{"formula": "HgMo3Te2Se4", "sg": "P-6m2", "xc": "r2SCAN+rVV10", "density [g/cc]": 7.69, "energy relative to competing phases [meV per atom]": 32, "E_coh [eV atom⁻¹]": 3.97}
{"formula": "Ca4Ga3Al3O13", "sg": "P-43n", "xc": "DFT (r2SCAN)", "maximum thickness-mode coupling k_t² for longitudinal bulk acoustic waves [%]": 1.2, "highest longitudinal piezoelectric charge constant [pC/N]": 4.6, "piezoelectric coefficient e_33 along the direction of its maximum [C/m2]": 0.32, "max. clamped-film piezoelectric constant e31,f [C/m2]": 0.33, "largest g_33 over all crystal orientations [mV m/N]": 75.3, "maximum energy harvesting figure of merit e31,f²/ε [GPa]": 1.9}
{"formula": "CaBe2Sb2", "sg": "P-3m1", "xc": "DFT (r2SCAN)", "magnetization M [μB per atom]": 0.00}
{"formula": "K4Ag2O", "sg": "I4/mmm", "xc": "hybrid DFT (HSE06)", "calculated energy band gap [eV]": 1.63}
{"formula": "TlReO4", "sg": "I-42m", "xc": "DFT (r2SCAN)", "mean atomic volume [Å³/atom]": 20.4, "experimental value": "TlReO4 (P21/c): volume = 18.22 Å³/atom (diffraction)"}
{"formula": "AlTh2TaO8", "sg": "P2", "xc": "an independent-particle absorption spectrum (r2SCAN, shifted to HSE06's gap)", "optical absorption coefficient α at 589 nm [per μm]": 0.00, "birefringence value (Δn) at λ = 589 nm": 0.055, "calculated absorption onset offset E_onset − E_g [eV]": 0.09}
{"formula": "LiPo", "sg": "P-6m2", "xc": "r2SCAN+rVV10", "calculated energy band gap [eV]": 0.00}
{"formula": "Hf2BTe", "sg": "P63/mmc", "xc": "DFT (r2SCAN)", "magnetization M [μB per atom]": 0.00}
{"formula": "AgHgNO3", "sg": "Cm", "xc": "HSE06+D3", "calculated minimum vertical gap between the valence and conduction bands [eV]": 1.88, "density [g/cc]": 6.62, "energy relative to competing phases [meV per atom]": 120}
{"formula": "AlSbO4", "sg": "P2/c", "case": "temperature: 300, carriers: electrons, doping: 19", "xc": "DFT (r2SCAN)", "low-frequency dielectric constant used as input to AMSET": 10.7, "polar phonon effective energy ħω_eff [meV]": 81, "longitudinal elastic constant supplied to AMSET [GPa]": 396}
{"formula": "ordered WSe1.5S0.5", "sg": "P-6m2", "xc": "hybrid DFT (HSE06)", "calculated energy band gap [eV]": 1.23}
{"formula": "NaMgAs", "sg": "P4/nmm", "xc": "HSE06, of the electrons alone, at long wavelengths", "optical anisotropy Δn": 0.268, "optical index n": 2.610}
{"formula": "RbHClF", "sg": "Cm", "xc": "DFT (PBEsol)", "density [g/cc]": 2.39}
{"formula": "Li7BiO6", "sg": "R3m", "xc": "DD-r2SCANH with spin-orbit coupling", "calculated energy band gap [eV]": 4.62}
{"formula": "Hg2TaOF5", "sg": "Amm2", "xc": "r2SCAN+D4", "formation energy from the elements [eV atom⁻¹]": -2.54}
{"formula": "La2SbTe", "sg": "R-3m", "xc": "DFT (PBEsol)", "calculated energy band gap [eV]": 0.00}